{"compound": "zirconium titanate", "space_group": "Cmmm", "system": "(100) biaxial strain, ε = +0.8%", "method": "DFT-PBE", "lattice constant a [Å]": 6.683, "lattice constant b [Å]": 6.833, "lattice constant c [Å]": 3.158, "density [g/cm³]": 4.677, "mean distance to the nearest neighbour [Å]": 2.011, "shortest distance from Ti to its first shell of neighbours [Å]": 1.974, "measured": "unstrained ZrTiO4 (orthorhombic, Pbcn): density 5.06 g/cm³"}
{"compound": "FeAsS", "space_group": "P21/c", "method": "DFT-PBEsol", "lattice constant a [Å]": 5.672, "lattice constant b [Å]": 5.605, "lattice constant c [Å]": 5.696, "density [g/cm³]": 6.449, "mean distance to the nearest neighbour [Å]": 2.231, "β of the conventional cell [°]": 112.2, "measured": "a = 5.761, b = 5.684, c = 5.767 Å (single crystal, 298 K, single-crystal X-ray diffraction, on the paper's own axes), density 6.1 g/cm³ (arsenopyrite)"}